Simulation summary

According to r2SCAN meta-GGA, tetragonal YNi2B2C in I4/mmm, tetragonal (-2.4% biaxial strain parallel to (100)) has an electron-phonon coupling constant λ of 0.547 and an electrons' mean free path at 300 K of 4.799 nm.
At the vdW-DF2 level, lonsdaleite-type Sn (-1.5% biaxial strain in (0001), no Poisson relaxation) shows a density of states within about 0.2 eV of the Fermi level of 0.111 states/eV per atom, an energy relative to the unstrained cell of 4.340 meV/atom and a mean in-plane stress, positive in tension of -1.152 GPa.
According to DFT (PBEsol), tetragonal Rb2SrSnS4 in I-42m, tetragonal has an elastic constant C11 of 45.61 GPa, an elastic constant C12 of 2.48 GPa, an elastic constant C13 of 9.44 GPa, an elastic constant C33 of 73.66 GPa and an elastic constant C44 of -0.27 GPa.
According to DFT (PBEsol), NbNi6Si in P-6m2 has a volume of 11.2 Å³/atom.
According to HSE06 hybrid DFT, tetragonal Cs2CaZnAs2 in P-4m2, tetragonal has a lattice constant a of 4.768 Å, a lattice constant c of 8.680 Å, a density of 4.385 g/cm³, a mean distance to the nearest neighbour of 3.123 Å and a mean distance from Zn to its 4 nearest neighbours of 2.832 Å.
According to r2SCAN meta-GGA, trigonal SnAs4Se7 in P-3m1, trigonal has a calculated smallest direct gap of 0.456 eV.
At the HSE06 hybrid DFT level, tetragonal Mg4Ga4P3N in I4mm, tetragonal shows a calculated band gap of 0.00 eV.
At the PET-OMat-S (machine-learned potential) level, orthorhombic IrCoSi2 in Pmn2_1, orthorhombic shows a lowest optical phonon at the zone centre (negative if imaginary) of 108.3 cm⁻¹.
According to DFT (PBEsol), hexagonal FeGe (remark: without LO-TO splitting) has a highest zone-center phonon of 347 cm-1. In experiments on FeGe (cubic B20, P213), the highest zone-centre phonon is 290 cm⁻¹ (single crystal, far-infrared reflectivity).
At the MACE-MPA-0 (machine-learned potential) level, TaRuRhCu in Pmmm shows a shear modulus (Hill average) of 95.94 GPa, a Young's modulus (Hill average) of 257.0 GPa, a Poisson's ratio (Hill average) of 0.339, a longitudinal speed of sound in a polycrystal of 5.495 km/s, a transverse speed of sound in a polycrystal of 2.711 km/s and an elastic Debye temperature of 373.7 K.
According to N12, V5Ni in Cmmm has a volume of 12.5 Å³/atom.
At the PET-OMat-S (machine-learned potential) level, orthorhombic CaSi3Ge in Fmm2, orthorhombic shows a volume of 19.7 Å³/atom.
At the DFT (PBEsol) level, LaMgNi2Ga2 in P-3m1 shows an elastic constant C33 of 137.8 GPa, an elastic constant C44 of 36.08 GPa, a Poisson's ratio (Hill average) of 0.310, a longitudinal speed of sound in a polycrystal of 4.678 km/s, a transverse speed of sound in a polycrystal of 2.456 km/s and an elastic Debye temperature of 314.6 K.
According to r2SCAN meta-GGA, rhombohedral MgInCu3Ag in R3m, rhombohedral has a density of 7.821 g/cm³, a mean distance to the nearest neighbour of 2.647 Å, a lattice constant a of 4.969 Å, a lattice constant c of 13.04 Å and a mean distance from the In site to its 16 nearest neighbours of 3.019 Å.
According to PET-OMat-S (machine-learned potential), rhombohedral PdPt2Bi2 in R-3m, rhombohedral has an elastic constant C44 of 35.61 GPa, a Poisson's ratio (Hill average) of 0.402, a longitudinal speed of sound in a polycrystal of 3.153 km/s, a transverse speed of sound in a polycrystal of 1.274 km/s and an elastic Debye temperature of 153.5 K.
According to r2SCAN meta-GGA, orthorhombic Ga2Al3P3Sb2 in Imm2, orthorhombic (remark: without LO-TO splitting) has a highest zone-center phonon of 423 cm-1.